Relaxed structures from a DFT study of Rh on Cd's site in CdSe (P63mc)

They can include metastable forms and reference structures, such as a clean host or a free molecule. Learned potentials proposed many of the starting structures, and made any amorphous part.

A periodic cell (Cd23RhSe24, charge +1, atomic moments summing to 1.6 μB), relaxed in r2SCAN+rVV10:
48
Lattice="8.6326 0 -7.0431 -4.3163 7.476 -7.0431 4.3163 7.476 7.0431" pbc="T T T"
Cd 4.301 4.996 -10.567
Se 4.262 4.981 -7.918
Se 2.139 8.749 -7.945
Se 6.453 8.714 -7.931
Cd 4.359 2.508 -7.015
Rh 8.617 2.476 -7.022
Cd 6.4 6.23 -7.036
Cd 2.122 6.251 -7.016
Cd 4.309 9.996 -7.026
Se 8.718 2.541 -4.559
Se 4.317 2.472 -4.365
Se 2.119 6.221 -4.363
Se 6.461 6.231 -4.398
Se 0.03 9.965 -4.406
Se 4.326 9.984 -4.386
Se 8.637 9.977 -4.394
Se 6.493 13.752 -4.435
Se -2.141 6.218 -4.35
Cd 6.528 1.282 -3.552
Cd 2.137 1.24 -3.463
Cd -0.009 4.932 -3.468
Cd 4.303 4.986 -3.536
Cd 8.626 5.011 -3.519
Cd -2.118 8.724 -3.529
Cd 2.183 8.718 -3.501
Cd 6.484 8.725 -3.525
Cd 0.025 12.452 -3.527
Cd 4.338 12.491 -3.542
Se 4.284 4.965 -0.883
Se 8.652 5.027 -0.876
Se 2.151 8.65 -0.856
Se 6.54 8.706 -0.879
Se 10.974 8.86 -0.905
Se 0 12.434 -0.882
Se 4.303 12.466 -0.892
Se 1.964 1.254 -0.765
Se -0.096 4.784 -0.768
Cd 4.341 9.947 -0.061
Cd 4.269 2.48 0
Cd 2.119 6.157 0.039
Cd 6.449 6.216 0.007
Cd 10.839 6.281 -0.036
Cd 0 9.94 0
Cd 2.145 13.643 0.051
Se 4.359 9.972 2.592
Se 2.168 6.236 2.677
Se 6.482 6.248 2.653
Cd 2.194 8.761 3.442

A periodic cell (Cd23RhSe24, charge +1, atomic moments summing to 3.2 μB), relaxed in r2SCAN+rVV10:
48
Lattice="8.6326 0 -7.0431 -4.3163 7.476 -7.0431 4.3163 7.476 7.0431" pbc="T T T"
Se 4.302 4.967 -7.926
Se 2.142 8.726 -7.94
Se 6.456 8.716 -7.927
Cd 6.459 6.212 -7.058
Cd 4.314 2.492 -7.009
Rh 8.63 2.495 -7.023
Cd -2.175 6.225 -7.015
Cd 2.15 6.233 -7.034
Cd 4.303 9.974 -7.025
Cd 8.626 9.956 -7.031
Se 8.648 2.487 -4.536
Se 4.316 2.489 -4.363
Se -2.14 6.228 -4.366
Se 2.154 6.234 -4.389
Se 6.484 6.229 -4.416
Se 0.006 9.972 -4.42
Se 4.32 9.977 -4.388
Se 8.65 9.959 -4.385
Se 6.481 13.709 -4.418
Cd 6.492 1.24 -3.543
Cd 2.151 1.257 -3.497
Cd 0.025 4.958 -3.513
Cd 4.327 4.998 -3.53
Cd 8.635 4.987 -3.534
Cd -2.131 8.726 -3.522
Cd 2.164 8.723 -3.521
Cd 6.482 8.722 -3.53
Cd 0.009 12.456 -3.522
Cd 4.325 12.473 -3.52
Cd 8.63 12.456 -3.532
Se 4.307 4.993 -0.883
Se 8.628 4.992 -0.89
Se 2.138 8.69 -0.876
Se 6.497 8.714 -0.881
Se -0.005 12.454 -0.875
Se 4.302 12.472 -0.873
Se 2.019 1.303 -0.798
Se -0.02 4.833 -0.824
Se 10.91 8.81 -0.822
Cd 4.304 2.506 -0.018
Cd 2.152 6.209 0.023
Cd 6.465 6.231 0.017
Cd 10.794 6.232 -0.017
Cd 4.318 9.958 -0.029
Se 4.326 9.964 2.625
Se 2.16 6.236 2.665
Se 6.478 6.246 2.669
Cd 2.182 8.735 3.539

A periodic cell (Cd23RhSe24, charge +3), relaxed in r2SCAN+rVV10:
48
Lattice="8.6326 0 -7.0431 -4.3163 7.476 -7.0431 4.3163 7.476 7.0431" pbc="T T T"
Cd 2.132 8.704 -10.561
Se 4.289 4.981 -7.913
Se 6.471 8.725 -7.938
Se 2.151 8.761 -7.931
Cd 6.421 6.23 -7.061
Cd 4.301 2.535 -6.967
Rh 8.6 2.51 -7.013
Cd 2.149 6.266 -7.01
Cd 4.323 9.993 -6.996
Cd 8.647 9.951 -7.01
Cd 6.503 13.689 -7.031
Se 8.641 2.485 -4.653
Se 2.141 6.241 -4.364
Se 6.471 6.241 -4.437
Se 0.016 9.981 -4.408
Se 4.321 9.991 -4.37
Se 8.644 9.958 -4.362
Se 6.481 13.721 -4.409
Se 4.302 2.497 -4.333
Se -2.156 6.226 -4.325
Cd 0.017 4.94 -3.563
Cd 4.32 5.019 -3.542
Cd 8.621 5.065 -3.529
Cd -2.099 8.726 -3.525
Cd 2.171 8.733 -3.511
Cd 6.475 8.732 -3.521
Cd 0.033 12.448 -3.49
Cd 4.319 12.488 -3.503
Cd 8.608 12.452 -3.51
Se 4.333 5.005 -0.899
Se 8.639 5.01 -0.899
Se 2.152 8.689 -0.872
Se 6.53 8.708 -0.878
Se 0.007 12.453 -0.857
Se 4.301 12.517 -0.861
Se 0.038 4.713 -0.792
Se 10.994 8.867 -0.788
Se 1.903 1.413 -0.738
Cd 4.337 9.977 -0.083
Cd 4.334 2.561 0.017
Cd 2.236 6.239 0.063
Cd 6.476 6.238 0.052
Cd 2.128 13.659 0.087
Se 4.314 9.968 2.587
Se 2.188 6.228 2.69
Se 6.476 6.255 2.692
Cd 2.19 8.749 3.486
Cd 6.421 8.748 3.513

A periodic cell (Cd23RhSe24, charge -1, atomic moments summing to 1.7 μB), relaxed in r2SCAN+rVV10 with forces of up to 0.13 eV/Å left:
48
Lattice="8.6326 0 -7.0431 -4.3163 7.476 -7.0431 4.3163 7.476 7.0431" pbc="T T T"
Cd 4.32 4.992 -10.562
Cd 6.39 8.77 -10.615
Se 6.445 8.759 -7.953
Se 4.3 4.969 -7.91
Se 2.152 8.725 -7.94
Cd 6.447 6.269 -7.054
Cd -0.056 9.914 -7.07
Cd 4.388 2.455 -7.044
Cd 2.151 6.23 -7.045
Cd 4.297 9.989 -7.037
Cd 8.621 9.955 -7.037
Se 8.618 2.508 -4.623
Se 4.311 2.488 -4.382
Se -2.147 6.237 -4.38
Se 2.138 6.226 -4.388
Se 6.476 6.233 -4.392
Se -0.01 9.961 -4.407
Se 4.318 9.966 -4.387
Se 8.659 9.96 -4.38
Se 6.483 13.72 -4.411
Cd 6.538 1.291 -3.561
Cd 2.164 1.235 -3.464
Cd 8.633 4.908 -3.546
Cd 4.316 4.988 -3.518
Cd 2.147 8.721 -3.514
Cd 6.489 8.72 -3.509
Cd 4.33 12.474 -3.53
Cd -0.013 4.986 -3.428
Cd 10.822 8.737 -3.413
Se 4.27 4.964 -0.862
Se 8.642 5.005 -0.886
Se 2.152 8.697 -0.864
Se 6.504 8.706 -0.861
Se -0.009 12.446 -0.87
Se 4.334 12.417 -0.883
Se 2.095 1.183 -0.831
Se -0.08 4.931 -0.791
Se 10.968 8.837 -0.777
Rh 0.123 2.54 -0.095
Cd 2.081 6.194 0.023
Cd 6.449 6.199 -0.012
Cd 10.801 6.313 -0.036
Cd 4.327 9.932 0.015
Cd 2.18 13.661 0.006
Se 6.472 6.227 2.641
Se 2.148 6.256 2.681
Se 4.33 9.979 2.659
Cd 4.309 4.978 3.521

A periodic cell (Cd23RhSe24, charge -3), relaxed in r2SCAN+rVV10 with forces of up to 0.15 eV/Å left:
48
Lattice="8.6326 0 -7.0431 -4.3163 7.476 -7.0431 4.3163 7.476 7.0431" pbc="T T T"
Cd 4.33 5.018 -10.583
Cd 2.151 8.709 -10.558
Cd 6.505 8.719 -10.463
Se 4.304 4.907 -7.929
Se 2.125 8.706 -7.893
Se 6.508 8.68 -7.818
Se 6.954 1.58 -7.674
Cd -2.187 6.436 -7.161
Cd 6.515 6.115 -7.085
Cd 2.158 6.186 -7.091
Cd 4.312 9.975 -7.078
Rh 8.838 2.918 -6.698
Se 4.318 2.472 -4.469
Se -2.164 6.274 -4.473
Se 6.468 13.695 -4.455
Se 2.208 6.227 -4.436
Se 6.52 6.194 -4.417
Se 0.014 9.981 -4.388
Se 4.331 9.953 -4.399
Se 8.697 9.973 -4.377
Se 8.665 2.388 -4.348
Cd 8.693 4.881 -3.557
Cd -0.009 4.968 -3.64
Cd 6.523 8.704 -3.554
Cd 4.354 4.937 -3.529
Cd 2.16 8.712 -3.503
Cd 4.325 12.467 -3.53
Cd 2.186 1.301 -3.368
Cd 10.81 8.736 -3.217
Se -0.022 4.892 -1.019
Se 4.323 4.951 -0.872
Se 8.647 5.007 -0.881
Se 2.137 8.623 -0.862
Se 6.478 8.716 -0.903
Se 4.261 12.454 -0.876
Se 1.887 1.502 -0.756
Se -0.034 12.501 -0.849
Cd 10.749 6.511 -0.13
Cd 8.808 9.78 -0.128
Cd 4.206 2.413 -0.022
Cd 2.067 6.054 0.017
Cd 6.472 6.222 0.007
Cd 4.282 9.933 -0.019
Cd 0.046 10.002 0.01
Se 4.309 9.913 2.617
Se 2.157 6.29 2.665
Se 6.476 6.269 2.666
Cd 4.307 5.009 3.545

A periodic cell (Cd23RhSe24, charge -2, atomic moments summing to 1 μB), relaxed in r2SCAN+rVV10 with forces of up to 0.11 eV/Å left:
48
Lattice="8.6326 0 -7.0431 -4.3163 7.476 -7.0431 4.3163 7.476 7.0431" pbc="T T T"
Cd 4.336 5.006 -10.578
Cd 2.167 8.726 -10.502
Cd 6.447 8.736 -10.491
Se 4.32 4.961 -7.925
Se 2.099 8.73 -7.855
Se 6.477 8.696 -7.846
Cd 6.555 6.148 -7.085
Cd 2.156 6.204 -7.064
Cd -2.168 6.348 -7.119
Cd 4.3 9.978 -7.045
Rh 8.669 2.585 -6.85
Se 8.62 2.424 -4.386
Se 4.333 2.474 -4.43
Se 2.192 6.232 -4.415
Se 6.51 6.199 -4.413
Se -2.166 6.273 -4.45
Se -0.024 9.97 -4.399
Se 4.33 9.961 -4.383
Se 8.67 9.97 -4.383
Se 6.479 13.717 -4.408
Cd 2.169 1.272 -3.459
Cd 8.655 4.892 -3.506
Cd -0.016 5.024 -3.537
Cd 4.346 4.959 -3.523
Cd 2.143 8.727 -3.531
Cd 6.505 8.694 -3.538
Cd 4.322 12.472 -3.531
Se -0.027 4.778 -0.929
Se 4.277 4.963 -0.868
Se 8.653 5.013 -0.85
Se 2.146 8.681 -0.883
Se 6.514 8.705 -0.887
Se -0.011 12.471 -0.879
Se 4.29 12.452 -0.885
Se 1.916 1.366 -0.847
Se 11.044 8.865 -0.808
Cd 8.75 9.899 -0.054
Cd 4.165 2.428 -0.028
Cd 2.027 6.151 -0.046
Cd 6.446 6.202 -0.003
Cd 10.803 6.365 -0.039
Cd 4.322 9.94 -0.027
Cd 0.014 9.983 0.006
Se 2.127 6.249 2.627
Se 6.466 6.243 2.648
Se 4.336 9.987 2.605
Cd 4.288 4.998 3.51
Cd 2.213 8.731 3.609

A periodic cell (Cd23RhSe24, atomic moments summing to 2.5 μB), relaxed in r2SCAN+rVV10:
48
Lattice="8.6326 0 -7.0431 -4.3163 7.476 -7.0431 4.3163 7.476 7.0431" pbc="T T T"
Se 4.3 4.976 -7.916
Se 2.146 8.729 -7.933
Se 6.467 8.705 -7.935
Cd 6.488 6.196 -7.068
Cd 4.338 2.483 -7.024
Rh 8.616 2.483 -7.036
Cd 2.146 6.234 -7.04
Cd -2.18 6.261 -7.027
Cd 4.315 9.965 -7.034
Cd 8.628 9.952 -7.039
Se 8.639 2.494 -4.524
Se 4.311 2.485 -4.373
Se -2.143 6.228 -4.374
Se 2.15 6.232 -4.389
Se 6.479 6.232 -4.415
Se 0.01 9.969 -4.406
Se 4.325 9.975 -4.389
Se 8.65 9.962 -4.389
Se 6.481 13.713 -4.411
Cd 2.146 1.255 -3.473
Cd 6.506 1.26 -3.541
Cd 0.008 4.969 -3.482
Cd 4.321 4.991 -3.53
Cd 8.633 4.964 -3.546
Cd -2.169 8.74 -3.545
Cd 2.165 8.724 -3.513
Cd 6.488 8.719 -3.522
Cd 0.008 12.456 -3.519
Cd 4.325 12.475 -3.521
Cd 8.631 12.461 -3.524
Se 4.311 4.986 -0.878
Se 8.636 4.983 -0.891
Se 2.151 8.69 -0.867
Se 6.491 8.719 -0.874
Se 0.001 12.449 -0.87
Se 4.291 12.476 -0.873
Se 2.037 1.31 -0.815
Se 0.002 4.846 -0.825
Se 10.883 8.783 -0.827
Cd 4.285 2.487 -0.016
Cd 2.136 6.193 0.02
Cd 6.473 6.224 0.007
Cd 10.796 6.251 -0.022
Cd 4.316 9.967 -0.018
Se 4.327 9.973 2.626
Se 2.162 6.243 2.67
Se 6.478 6.246 2.657
Cd 2.186 8.739 3.556

A periodic cell (Cd23RhSe24, charge +2, atomic moments summing to 0.8 μB), relaxed in r2SCAN+rVV10 with forces of up to 0.14 eV/Å left:
48
Lattice="8.6326 0 -7.0431 -4.3163 7.476 -7.0431 4.3163 7.476 7.0431" pbc="T T T"
Se 6.449 8.736 -7.972
Se 4.289 4.974 -7.92
Se 2.145 8.743 -7.946
Cd 6.518 13.691 -7.063
Cd 4.358 2.514 -6.993
Cd 2.139 6.241 -7.016
Cd 6.399 6.258 -7.039
Cd 8.634 9.935 -7.028
Cd 4.31 9.993 -7.013
Se 8.615 2.551 -4.675
Se 4.301 2.488 -4.353
Se 2.117 6.223 -4.363
Se 6.445 6.25 -4.411
Se 0.002 9.959 -4.425
Se 4.315 9.975 -4.384
Se 8.652 9.951 -4.371
Se 6.487 13.72 -4.428
Se -2.145 6.21 -4.347
Cd -2.149 8.724 -3.574
Cd 6.465 1.24 -3.543
Cd 0.004 4.932 -3.472
Cd 4.299 5.003 -3.53
Cd 8.607 5.04 -3.546
Cd 2.163 8.719 -3.512
Cd 6.477 8.736 -3.515
Cd 0.019 12.436 -3.521
Cd 4.326 12.476 -3.529
Cd 8.617 12.455 -3.524
Se 4.297 4.978 -0.884
Se 8.644 5.009 -0.909
Se 2.157 8.677 -0.868
Se 6.548 8.708 -0.871
Se 0.013 12.425 -0.878
Se 4.313 12.472 -0.885
Se 1.938 1.279 -0.79
Se 11.038 8.845 -0.791
Se -0.036 4.784 -0.716
Cd 4.347 9.955 -0.061
Rh 0.029 2.506 -0.01
Cd 4.29 2.504 -0.012
Cd 6.463 6.219 0.009
Cd 2.183 6.219 0.066
Cd 2.15 13.636 0.051
Se 4.341 9.972 2.604
Se 2.174 6.239 2.699
Se 6.474 6.223 2.653
Cd 6.444 8.702 3.52
Cd 2.209 8.755 3.494

A periodic cell (Cd47RhSe48, charge +1, atomic moments summing to 1.6 μB), relaxed in r2SCAN+rVV10:
96
Lattice="0 0 14.0861 12.9489 7.476 0 0 14.9521 0" pbc="T T T"
Cd 4.248 2.479 0.024
Cd 2.115 6.156 0.039
Cd 6.463 6.218 0.013
Cd 4.324 9.923 0.011
Cd 8.693 9.992 0.009
Rh 12.947 9.961 0.013
Cd 2.139 13.629 0.047
Cd 6.444 13.711 0.027
Cd 10.711 13.715 0.037
Cd 12.943 17.411 0.026
Cd 8.615 17.47 0.004
Se 0.102 2.549 2.466
Se 10.817 6.264 2.62
Se 8.67 9.975 2.644
Se 8.642 17.464 2.648
Se 2.175 6.237 2.67
Se 6.478 6.23 2.656
Se 0.007 9.969 2.667
Se 4.334 9.961 2.654
Se 2.164 13.692 2.677
Se 6.476 13.711 2.668
Se 10.781 13.717 2.67
Se 4.34 17.455 2.658
Cd 0.004 5.018 3.522
Cd 8.654 5.009 3.519
Cd 2.17 8.734 3.549
Cd 6.497 8.721 3.53
Cd 10.858 8.758 3.47
Cd 8.628 12.464 3.549
Cd 2.2 16.191 3.513
Cd 6.497 16.205 3.545
Cd 10.789 16.214 3.546
Cd 12.943 19.935 3.544
Cd 4.329 4.988 3.559
Cd 4.33 12.447 3.551
Se 10.819 8.736 6.117
Se 0.001 4.988 6.158
Se 4.316 4.98 6.205
Se 8.645 4.994 6.166
Se 2.166 8.71 6.194
Se 6.486 8.723 6.174
Se 0.005 12.458 6.187
Se 4.316 12.452 6.194
Se 8.634 12.466 6.191
Se 2.168 16.194 6.151
Se 6.473 16.209 6.19
Se 10.79 16.195 6.191
Cd 0.02 2.498 7.009
Cd 10.799 6.246 7.035
Cd 8.651 9.965 7.027
Cd 2.154 6.221 7.08
Cd 6.484 6.231 7.053
Cd 0.005 9.962 7.056
Cd 4.324 9.959 7.068
Cd 2.161 13.71 7.058
Cd 6.471 13.713 7.057
Cd 10.797 13.704 7.067
Cd 4.311 17.439 7.079
Cd 8.636 17.455 7.057
Se 0.03 2.495 9.655
Se 2.122 6.202 9.739
Se 6.465 6.22 9.703
Se 10.791 6.237 9.69
Se 4.314 9.95 9.72
Se 0.002 9.957 9.703
Se 8.635 9.961 9.684
Se 2.163 13.714 9.712
Se 6.466 13.707 9.703
Se 10.807 13.694 9.72
Se 4.282 17.419 9.738
Se 8.626 17.446 9.709
Cd 10.818 8.742 10.491
Cd 0.003 12.452 10.548
Cd 8.626 12.46 10.547
Cd 2.124 1.232 10.631
Cd 4.309 4.976 10.572
Cd 8.631 4.988 10.573
Cd 2.152 8.706 10.59
Cd 6.48 8.711 10.58
Cd 4.316 12.447 10.576
Cd 12.928 12.413 10.626
Cd 6.47 16.197 10.582
Cd 10.787 16.197 10.57
Se 4.29 4.964 13.224
Se 8.666 5.034 13.224
Se 2.145 8.654 13.241
Se 6.534 8.719 13.23
Se 10.995 8.85 13.184
Se 4.302 12.434 13.227
Se 8.592 12.465 13.199
Se 6.428 16.212 13.235
Se 10.771 16.187 13.222
Se 12.946 19.896 13.199
Se 1.96 1.241 13.33
Se 12.847 12.276 13.33
Cd 10.851 6.279 14.064

A periodic cell (Cd47RhSe48, charge -1, atomic moments summing to 1.7 μB), relaxed in r2SCAN+rVV10:
96
Lattice="0 0 14.0861 12.9489 7.476 0 0 14.9521 0" pbc="T T T"
Cd 0.002 9.949 -0.001
Cd 4.373 9.905 0.016
Cd 2.186 13.582 0.03
Cd 10.704 13.785 0.031
Cd 8.614 17.518 0.015
Se 0.024 2.508 2.329
Se 10.788 6.252 2.635
Se 8.648 9.959 2.64
Se 6.47 13.709 2.65
Se 4.303 17.435 2.646
Se 2.14 6.227 2.652
Se 6.46 6.226 2.652
Se 4.323 9.957 2.666
Se 2.161 13.699 2.677
Se 10.781 13.716 2.678
Se 12.947 17.44 2.652
Se 8.626 17.46 2.665
Cd 2.06 1.299 3.449
Cd 10.902 8.788 3.432
Cd 12.939 12.353 3.448
Cd 4.295 4.974 3.514
Cd 8.64 5.011 3.525
Cd 2.153 8.71 3.531
Cd 6.497 8.72 3.531
Cd 8.627 12.446 3.516
Cd 4.318 12.456 3.537
Cd 6.459 16.203 3.523
Cd 10.785 16.205 3.542
Cd 12.932 19.943 3.509
Se 2.141 1.257 6.118
Se 10.825 8.742 6.107
Se 12.947 12.442 6.118
Se 4.312 4.983 6.171
Se 8.643 5.003 6.178
Se 2.162 8.715 6.182
Se 6.495 8.723 6.183
Se 4.322 12.454 6.185
Se 8.626 12.452 6.171
Se 6.47 16.205 6.175
Se 10.79 16.204 6.189
Se 12.935 19.935 6.165
Cd 4.291 2.484 7.046
Cd 2.135 6.21 7.049
Cd 2.15 13.723 7.007
Cd 10.802 13.69 7.023
Cd 8.628 17.46 7.049
Cd 0.008 2.499 7.085
Cd 6.469 6.226 7.056
Cd 10.8 6.275 7.054
Cd 0.008 9.974 7.058
Cd 4.326 9.957 7.057
Cd 8.677 9.955 7.053
Cd 6.481 13.712 7.056
Se 0.021 2.503 9.717
Se 2.134 6.216 9.699
Se 6.462 6.223 9.704
Se 10.795 6.266 9.703
Se 0.006 9.966 9.704
Se 4.326 9.953 9.702
Se 8.668 9.955 9.703
Se 2.155 13.702 9.659
Se 6.475 13.711 9.702
Se 10.79 13.702 9.67
Se 4.295 17.43 9.696
Se 8.625 17.458 9.696
Cd 4.298 4.973 10.582
Cd 8.643 5 10.581
Cd 2.163 8.707 10.587
Cd 6.497 8.722 10.582
Cd 0.001 12.467 10.574
Cd 4.303 12.46 10.557
Cd 8.638 12.457 10.576
Cd 2.152 16.171 10.645
Cd 6.466 16.209 10.584
Cd 10.784 16.189 10.557
Cd 10.824 8.741 10.688
Cd 12.927 12.463 10.658
Se 4.272 4.958 13.229
Se 8.661 5.056 13.227
Se 2.178 8.706 13.233
Se 6.556 8.707 13.228
Se 4.35 12.388 13.203
Se 8.606 12.454 13.219
Se 6.475 16.222 13.231
Se 10.752 16.257 13.203
Se 12.93 19.915 13.217
Se 11.053 8.874 13.297
Se 12.819 12.492 13.277
Se 2.134 16.058 13.265
Rh 0.262 2.629 13.869
Cd 2.071 6.186 14.081
Cd 6.441 6.208 14.084
Cd 10.835 6.37 14.058
Cd 8.775 9.938 14.064
Cd 6.457 13.716 14.082
Cd 4.238 17.389 14.076

A periodic cell (Cd47RhSe48, atomic moments summing to 2.5 μB), relaxed in r2SCAN+rVV10:
96
Lattice="0 0 14.0861 12.9489 7.476 0 0 14.9521 0" pbc="T T T"
Cd 2.129 6.188 0.012
Cd 6.472 6.229 0.004
Cd 4.307 9.967 0.003
Cd 8.665 9.961 0.012
Rh 12.943 9.963 -0.001
Cd 2.13 13.738 0.013
Cd 6.466 13.702 0.005
Cd 12.945 17.437 0.004
Se 0.002 2.494 2.509
Se 4.316 2.493 2.64
Se 10.792 6.233 2.637
Se 10.79 13.703 2.637
Se 8.634 17.444 2.646
Se 2.159 6.228 2.656
Se 6.476 6.23 2.652
Se -0.001 9.969 2.652
Se 4.316 9.969 2.653
Se 8.635 9.968 2.656
Se 2.155 13.707 2.657
Se 6.474 13.705 2.653
Cd 2.138 1.264 3.492
Cd 4.319 4.98 3.53
Cd 8.64 4.987 3.523
Cd 2.156 8.722 3.532
Cd 6.476 8.722 3.533
Cd 10.819 8.733 3.494
Cd 12.944 12.434 3.491
Cd 4.314 12.462 3.532
Cd 8.636 12.463 3.528
Cd 6.471 16.2 3.525
Cd 10.79 16.19 3.522
Cd 12.941 19.938 3.528
Se 2.154 1.25 6.142
Se -0.001 4.978 6.141
Se 10.799 8.725 6.144
Se 4.316 4.981 6.179
Se 8.639 4.986 6.172
Se 2.159 8.719 6.18
Se 6.477 8.725 6.181
Se -0.001 12.462 6.177
Se 4.311 12.461 6.181
Se 8.635 12.461 6.177
Se 6.47 16.2 6.174
Se 10.791 16.191 6.171
Cd 0.003 2.493 7.031
Cd 6.477 6.229 7.049
Cd 8.634 17.443 7.045
Cd 12.947 17.443 7.05
Cd 4.307 2.487 7.055
Cd 2.15 6.222 7.05
Cd 10.793 6.241 7.053
Cd 4.316 9.969 7.058
Cd 8.645 9.966 7.05
Cd 2.155 13.718 7.052
Cd 6.474 13.707 7.05
Cd 10.8 13.699 7.054
Se 0.003 2.493 9.672
Se 4.302 2.483 9.706
Se 2.146 6.224 9.701
Se 6.473 6.231 9.696
Se 10.791 6.249 9.704
Se 0.001 9.969 9.697
Se 4.316 9.969 9.707
Se 8.646 9.958 9.7
Se 2.158 13.723 9.703
Se 6.474 13.703 9.697
Se 10.806 13.695 9.705
Se 8.633 17.443 9.693
Cd 2.137 1.256 10.608
Cd 0.004 4.961 10.605
Cd 4.312 4.982 10.568
Cd 8.636 4.986 10.566
Cd 2.156 8.717 10.578
Cd 6.48 8.724 10.575
Cd 10.814 8.739 10.603
Cd 0 12.464 10.566
Cd 4.31 12.464 10.577
Cd 8.634 12.455 10.565
Cd 6.471 16.198 10.568
Cd 10.791 16.193 10.567
Se 4.311 4.984 13.213
Se 8.643 4.992 13.215
Se 2.148 8.691 13.225
Se 6.489 8.731 13.224
Se 4.288 12.475 13.225
Se 8.621 12.452 13.21
Se 6.447 16.198 13.217
Se 10.791 16.171 13.215
Se 12.945 19.93 13.211
Se 2.038 1.302 13.26
Se 10.898 8.787 13.258
Se 12.941 12.325 13.259
Cd 4.272 2.487 14.076
Cd 10.802 6.26 14.072
Cd 10.803 13.666 14.072
Cd 8.628 17.437 14.083

A periodic cell (Cd47RhSe48, charge +2, atomic moments summing to 0.8 μB), relaxed in r2SCAN+rVV10:
96
Lattice="0 0 14.0861 12.9489 7.476 0 0 14.9521 0" pbc="T T T"
Cd 4.247 2.505 0.01
Cd 6.471 6.222 0.027
Cd 8.702 9.99 0.009
Cd 2.104 13.646 0.024
Cd 6.476 13.695 0.029
Cd 12.941 17.411 0.038
Cd 10.846 21.138 0.018
Cd 2.212 6.206 0.059
Rh 12.944 9.936 0.058
Cd 10.728 13.686 0.068
Se 0.019 2.618 2.462
Se 4.306 2.512 2.639
Se 10.81 6.261 2.64
Se 4.331 9.989 2.642
Se 8.655 9.989 2.637
Se 2.141 13.727 2.646
Se 8.623 17.471 2.643
Se 6.466 6.239 2.664
Se 2.185 6.261 2.679
Se -0.001 9.975 2.673
Se 6.481 13.716 2.666
Se 10.764 13.734 2.686
Cd 2.174 1.257 3.498
Cd 8.633 5.009 3.532
Cd 0.002 5.107 3.548
Cd 6.482 8.731 3.535
Cd 10.797 8.744 3.49
Cd 4.319 12.475 3.537
Cd 6.477 16.21 3.539
Cd 4.324 4.989 3.578
Cd 2.177 8.765 3.559
Cd 8.62 12.464 3.582
Cd 10.772 16.243 3.562
Cd 12.946 19.938 3.554
Se 2.143 1.26 6.13
Se 10.815 8.737 6.124
Se 0.001 4.997 6.168
Se 4.309 4.984 6.216
Se 8.639 4.99 6.173
Se 2.17 8.716 6.201
Se 6.489 8.733 6.178
Se 4.31 12.46 6.178
Se 8.64 12.46 6.218
Se 6.462 16.212 6.182
Se 10.779 16.193 6.203
Se 12.947 19.931 6.189
Cd 0.003 2.509 7.011
Cd 6.484 6.24 7.044
Cd 10.792 6.245 7.031
Cd 0.001 9.954 7.05
Cd 2.155 13.717 7.025
Cd 6.464 13.717 7.043
Cd 4.301 2.487 7.068
Cd 2.151 6.23 7.09
Cd 4.327 9.969 7.066
Cd 8.653 9.958 7.058
Cd 10.8 13.706 7.087
Cd 8.623 17.453 7.062
Se 0.008 2.499 9.654
Se 6.473 6.223 9.693
Se 0.004 9.943 9.697
Se 8.656 9.942 9.718
Se 4.327 9.952 9.717
Se 2.169 13.699 9.688
Se 6.476 13.702 9.692
Se 4.298 17.42 9.728
Se 8.628 17.434 9.714
Se 10.785 21.174 9.688
Se 2.115 6.207 9.754
Se 10.836 13.684 9.751
Cd 2.125 1.227 10.518
Cd 4.312 4.983 10.533
Cd 10.832 8.707 10.505
Cd 0.004 12.44 10.508
Cd 8.636 12.458 10.521
Cd 2.163 8.718 10.581
Cd 6.483 8.703 10.582
Cd 4.329 12.447 10.563
Cd 6.476 16.184 10.582
Cd 10.79 16.196 10.573
Cd 8.621 19.927 10.566
Cd -0.001 4.922 10.656
Se 1.899 1.321 13.244
Se 4.316 4.969 13.189
Se 8.657 5.016 13.217
Se 2.151 8.675 13.234
Se 6.544 8.723 13.232
Se 11.046 8.8 13.226
Se 8.631 12.449 13.181
Se 4.292 12.486 13.216
Se 6.407 16.199 13.232
Se 10.792 16.151 13.228
Se 12.947 19.89 13.166
Se 12.947 12.202 13.393
Cd 4.336 9.961 14.084
Cd 8.611 17.444 14.083

A periodic cell (Cd23RhSe24, charge +3), relaxed in HSE06:
48
Lattice="8.6326 0 -7.0431 -4.3163 7.476 -7.0431 4.3163 7.476 7.0431" pbc="T T T"
Cd 2.111 8.688 -10.559
Se 4.287 4.981 -7.916
Se 6.468 8.723 -7.943
Se 2.151 8.758 -7.936
Cd 6.396 6.239 -7.05
Rh 8.598 2.501 -7.024
Cd 4.27 2.553 -6.955
Cd 2.147 6.26 -7.011
Cd 4.323 9.994 -6.994
Cd 8.644 9.95 -7.007
Cd 6.504 13.658 -7.022
Se 8.642 2.486 -4.682
Se 2.144 6.245 -4.362
Se 6.472 6.244 -4.435
Se 0.019 9.984 -4.405
Se 4.327 9.993 -4.371
Se 8.646 9.959 -4.359
Se 6.483 13.72 -4.41
Se 4.302 2.503 -4.327
Se -2.156 6.225 -4.317
Cd 0.024 4.939 -3.589
Cd 4.322 5.024 -3.541
Cd 8.617 5.086 -3.527
Cd -2.074 8.716 -3.524
Cd 2.18 8.736 -3.51
Cd 6.476 8.732 -3.519
Cd 8.606 12.449 -3.513
Cd 0.04 12.452 -3.495
Cd 4.321 12.482 -3.503
Se 4.331 5.008 -0.897
Se 8.64 5.008 -0.902
Se 2.144 8.685 -0.867
Se 6.532 8.708 -0.874
Se 0.005 12.45 -0.859
Se 4.293 12.522 -0.859
Se 0.036 4.692 -0.782
Se 10.994 8.875 -0.775
Se 1.892 1.421 -0.73
Cd 4.337 9.977 -0.092
Cd 4.36 2.58 0.028
Cd 2.258 6.248 0.077
Cd 6.48 6.24 0.051
Cd 2.122 13.634 0.098
Se 4.315 9.97 2.582
Se 2.186 6.231 2.701
Se 6.482 6.258 2.694
Cd 6.42 8.747 3.487
Cd 2.192 8.753 3.461
